{"compound": "SnPb₄Se₅(100) surface", "space_group": "I4/mmm", "system": "8.5 Å film", "method": "PBE", "ionization potential (IP) [eV]": 4.32}
{"compound": "AlGa3Sb4", "space_group": "P-43m", "method": "PBE", "excess enthalpy over a mechanical mixture of F4̄3m GaSb and F4̄3m AlSb [meV/atom]": 3.261}
{"compound": "ScYO₃(010) surface", "space_group": "P2₁/m", "system": "5.6 Å film", "method": "PBEsol", "ionization potential (IP) [eV]": 4.52}
{"compound": "Al₂GaIn₅P₈", "space_group": "Amm2", "method": "PET-OMat-S (machine-learned potential)", "ΔHf [eV atom⁻¹]": -0.34}
{"compound": "CuPt-ordered Ga₀.₅Al₀.₅As(112̄0) surface", "system": "18.0 Å film", "method": "PBE+D3(BJ)", "remark": "doubtful: it includes the strain energy of another functional's geometry", "surface energy γ [J/m^2]": 0.91}
{"compound": "ZrSSe", "space_group": "P6₃mc", "system": "2D sheet, 2 layers", "method": "PBE", "remark": "doubtful", "electron affinity χ [eV]": 5.62}
{"compound": "Pb₃S₂Se", "space_group": "Cmmm", "method": "PBE", "computed widest gap in the density of states around EF [eV]": 0.396, "computed E_gap (HOMO-LUMO) [eV]": 0.396}
{"compound": "PtZrS₂Se₂", "system": "2D sheet", "method": "SCAN", "remark": "doubtful", "ionization potential (IP) [eV]": 6.15}
{"compound": "SnSSe", "space_group": "P3m1", "system": "arsenic replacing sulfur (site 2 of 2), 1 in 8", "method": "PBE+D3(BJ)", "unit-cell parameter a [Å]": 3.789, "c-axis lattice parameter [Å]": 11.36, "average distance from the dopant site to its 3 nearest neighbors [Å]": 2.716, "change in cell volume per atom [%]": -1.951}
{"compound": "Si₂N₂O", "space_group": "Cmc2₁", "method": "SevenNet-0 (machine-learned potential)", "polycrystalline shear modulus in the Voigt-Reuss-Hill approximation [GPa]": 89.40, "Young's modulus (Voigt–Reuss–Hill average) [GPa]": 220.7, "VRH Poisson's ratio": 0.234, "polycrystalline P-wave velocity [km s⁻¹]": 9.710, "polycrystalline transverse sound velocity [km s⁻¹]": 5.720, "Debye temperature from elastic constants [K]": 820.3, "experimental value": "shear modulus = 100 GPa (ceramic, extrapolated to zero porosity, MgO additive, ultrasonic phase comparison), Young's modulus = 216.5 GPa (polycrystal, 100% dense, ultrasonic pulse-echo overlap and resonance), Poisson's ratio = 0.2 (polycrystal, 100% dense, ultrasonic pulse-echo overlap and resonance)"}
{"compound": "Sn₄S₅Te₂Se", "space_group": "Cm", "method": "PBE", "DOS within ~0.4 eV of EF [states/eV per atom]": 0.188, "polycrystalline shear modulus in the Voigt-Reuss-Hill approximation [GPa]": 16.81, "Young's modulus (Voigt–Reuss–Hill average) [GPa]": 42.81, "maximum phonon frequency at Γ (simulation cell) [cm⁻¹]": 290.0, "excess enthalpy over a mechanical mixture of R3m Sn₄S₅Se₃ and R3m Sn₄S₅Te₃ [meV/atom]": 0.854, "VRH Poisson's ratio": 0.273}
{"compound": "PdCoSi₂(100) surface", "space_group": "P2₁", "system": "4.6 Å film", "method": "PBE", "DOS within ~0.2 eV of EF [states/eV per atom]": 0.580}
{"compound": "ordered Hf₀.₅Zr₀.₅O₂(100) surface", "space_group": "Pmmn", "system": "5.4 Å film", "method": "PBEsol", "ionization potential (IP) [eV]": 4.70}
{"compound": "ordered Ge₀.₂₅Si₀.₇₅", "space_group": "R3m", "method": "PBE", "ΔHf [eV atom⁻¹]": 0.02}
{"compound": "TaHfSe₄", "space_group": "P2/m", "system": "2D sheet, 1 layer", "method": "PBE+D3(BJ)", "ΔHf [eV atom⁻¹]": -0.92}
{"compound": "MnFe2", "space_group": "Fmmm", "method": "PBE", "net spin moment [Bohr magnetons per atom]": 1.72}
{"compound": "Al3P2As", "space_group": "P3m1", "system": "(11-20) surface, 9.9 Å film", "method": "RPBE+D3", "electron affinity χ [eV]": 4.51}
{"compound": "H5As3O10", "space_group": "P-1", "system": "neutral H vacancy (site 1 of 3), 36-atom cell", "method": "rev-vdW-DF2", "total spin moment per cell [μB]": 1, "largest single-site spin moment (m_max) [μB]": 0.501}
{"compound": "SnGe2N4", "space_group": "P21/m", "system": "(010) surface, 4.8 Å film", "method": "SevenNet-l3i5 (machine-learned potential)", "surface energy γ [J/m^2]": 1.71}
{"compound": "CdAuSb", "space_group": "F4̄3m", "system": "neutral vacancy on the antimony sublattice, 24-atom cell", "method": "PBEsol", "average nearest-neighbor outward relaxation at the defect site [Å]": 0.077, "maximum displacement of a host atom from its unrelaxed position [Å]": 0.168}
{"compound": "GeSiCSn", "space_group": "P3m1", "method": "rev-vdW-DF2", "DOS within ~0.2 eV of EF [states/eV per atom]": 0.067}
{"compound": "C49 TiSi2", "space_group": "Cmcm", "system": "(001) surface, 3.6 Å film", "method": "PBEsol", "DOS within ~0.2 eV of EF [states/eV per atom]": 0.708}
{"compound": "ordered Ge₀.₅Si₂.₅P₄", "space_group": "Pm", "method": "PBE", "DOS within ~0.4 eV of EF [states/eV per atom]": 0.133}
{"compound": "β-Si₃N₄", "system": "carbon replacing nitrogen (site 1 of 2), 12.5% C", "method": "PBE", "computed widest gap in the density of states around EF [eV]": 2.492, "computed E_gap (HOMO-LUMO) [eV]": 0.000, "experimental value": "undoped Si3N4 (amorphous): band gap = 5.0 eV (approximate value)"}
{"compound": "TiSiC2", "space_group": "P3m1", "system": "N substituting for C (site 3 of 6), 16.7% N", "method": "PBEsol", "unit-cell parameter a [Å]": 3.151, "c-axis lattice parameter [Å]": 15.92, "average distance from the dopant site to its 4 nearest neighbors [Å]": 1.937, "change in cell volume per atom [%]": -1.393}
{"compound": "PtRu₃(100) surface", "space_group": "Imm2", "system": "4.1 Å film", "method": "LDA", "WF [eV]": 4.76}
{"compound": "NiCu₅O₈", "space_group": "R3̄m", "method": "PBEsol", "net spin moment [Bohr magnetons per atom]": 0.22}
{"compound": "ordered TiCl₁.₅Br₁.₅", "space_group": "R3", "method": "PBE+D3(BJ)", "unit-cell parameter a [Å]": 6.150, "c-axis lattice parameter [Å]": 18.09, "ρ_calc [g cm⁻³]": 3.715, "mean nearest-neighbour (NN) spacing [Å]": 2.475, "average interlayer distance d [Å]": 6.029}
{"compound": "Si2GeO6", "space_group": "C2", "system": "neutral Ge-on-Si antisite, 36-atom cell, from the pure elements", "method": "PBE", "formation energy E_f [eV]": 3.63}
{"compound": "Sn₃Ge₂Si", "space_group": "P3m1", "system": "neutral vacancy on the silicon sublattice, 24-atom cell", "method": "PBEsol", "average nearest-neighbor outward relaxation at the defect site [Å]": -0.473, "maximum displacement of a host atom from its unrelaxed position [Å]": 1.919}
{"compound": "BiSb₃Te₆", "space_group": "Pm", "system": "2D sheet, 2 layers", "method": "PBE+D3(BJ)", "ionization potential (IP) [eV]": 4.74}
{"compound": "CrWGe₂Si₂", "space_group": "Amm2", "system": "nickel replacing silicon (next to 3 Cr, 5 Ge and 2 W), 1 in 12", "method": "PBE", "remark": "doubtful", "total spin moment per cell [μB]": 1.143}